Computed values

Ti2NbSe6 (R-3) by rVV10 → stiffness matrix element C33 49.36 GPa, stiffness matrix element C44 13.96 GPa, maximum phonon frequency at Γ (simulation cell) 286.6 cm^-1, Poisson's ratio (Hill) 0.242
potassium hexafluoroarsenate (R-3), +3% uniaxial strain along [0001] by r²SCAN → volume per atom 14 Å³ per atom [measured: unstrained KAsF6 (R-3): volume 14.17 Å³/atom (291 K, diffraction)]
Fe2Co3Ge (P-3m1), -1% uniaxial strain along [0001] by r2SCAN+rVV10 → near-Fermi-level density of states (DOS, window half-width ≈ 0.2 eV) 0.241 states/eV per atom, spin polarisation near the Fermi level 21.65 %, largest on-site spin moment 3.138 μB, strain-induced change in total energy 1.374 meV per atom, stress along the uniaxial loading direction (positive for tension) -3.751 GPa
Sn3Sb2Se6 (P-31m) by HSEsol+SOC → volume per atom 28 Å³ per atom
α-SnS (Pnma), -1.5% uniaxial strain along [010] by LDA (remark: doubtful: it relaxed to a cell whose proportions differ from the given one's by over 8%) → minimum optical phonon frequency ω_min at the Γ point (imaginary modes negative) 40.17 cm^-1
HfFeIrGa (F-43m) by HSE06 (remark: without LO-TO splitting) → highest Γ-point phonon frequency 245 cm^-1
LaH2I (R-3m), +4.5% shear strain between [11-20] and [1-100] by HSE06+D3(BJ) → minimum optical phonon frequency ω_min at the Γ point (imaginary modes negative) 38.48 cm^-1
FeRuPt2 (P4/mmm) by HSE06 (remark: doubtful: a missing or small moment may come from starting with too little spin, or none) → E_mix (ref. FePt and RuPt, both P4/mmm) -51.84 meV per atom